DFT results

Crystal  Space group  Case  Functional  Remark  Result  experiment
In₃Al₂P₄Sb  Cm, monoclinic  neutral In-on-Al antisite defect (next to 3 P and 1 Sb), 30-atom simulation cell  RS-DDH  -  calculated widest gap near the Fermi level 0.987 eV; calculated gap between filled and empty levels 0.987 eV  -
Pb5CdS6  P-3m1  -  B3LYP  -  calculated widest gap near the Fermi level 1.490 eV; calculated gap between filled and empty levels 1.490 eV  -
cubic CsYbBr3  Pm-3m  -  rVV10  4f levels left out  calculated widest gap near the Fermi level 3.847 eV; calculated gap between filled and empty levels 3.847 eV  -
chalcopyrite ZnGeAs₂  -  Bi-for-As substitution, 1 in every 16 substituted  hybrid DFT (HSE06)  -  calculated widest gap near the Fermi level 0.830 eV; calculated gap between filled and empty levels 0.830 eV  undoped ZnGeAs2 (I-42d): band gap = 1.15 eV
Al₂Ge₂O₇  P2₁/m, monoclinic  neutral Al-on-Ge antisite defect (site 1 of 2), 44-atom simulation cell  DD-r2SCANH  doubtful  calculated widest gap near the Fermi level 4.205 eV  -
Li₂MnSiO₄  Pmn2₁, orthorhombic  neutral missing O atom (site 1 of 3), 32-atom simulation cell  DFT (PBEsol)  -  calculated widest gap near the Fermi level 1.614 eV; calculated gap between filled and empty levels 1.614 eV  -
AgGaSSe  I2₁2₁2₁, orthorhombic  -  r2SCANh  -  calculated widest gap near the Fermi level 1.861 eV; calculated gap between filled and empty levels 1.861 eV  AgGaSSe (alloy, I-42d): band gap = 2.33 eV (nanostructure, UV-vis absorption edge extrapolation)
Zr₂TiNi₄Sb₄  I4̄2m, tetragonal  -  DFT (r2SCAN)  -  calculated widest gap near the Fermi level 0.644 eV; calculated gap between filled and empty levels 0.644 eV  -